Calculated properties

Task: estimate the PBEsol on HSE06 bands with spin–orbit coupling result for wurtzite CdS (P63mc).
Answer: electron mobility at 300 K (mean over directions) 384.2 cm²/(V s), electron mobility at 300 K (in the basal plane) 391.7 cm²/(V s), electron mobility at 300 K (along c) 369.3 cm²/(V s), hole mobility at 300 K (mean over directions) 25.18 cm²/(V s), hole mobility at 300 K (in the basal plane) 27.89 cm²/(V s) and hole mobility at 300 K (along c) 19.76 cm²/(V s)
As measured, CdS (P63mc) has an electron mobility of 0.03 m²/(V s) (300 K, drift mobility, intrinsic), an electron mobility of 265 cm²/(V s) (in the basal plane, 295 K, drift mobility, time of flight), an electron mobility of 250 cm²/(V s) (295 K), a hole mobility of 50 cm²/(V s) (wurtzite, 300 K), a hole mobility of 15 cm²/(V s) (in the basal plane, 295 K, drift mobility, time of flight) and a hole mobility of 0.005 m²/(V s) (300 K, pure).

Q: What does PBEsol give for rock-salt ScN (Fm-3m)?
A: The bulk modulus is 214 GPa.
In the lab, it shows a bulk modulus of 221 GPa (powder, synchrotron XRD in a diamond anvil cell to 53.9 GPa).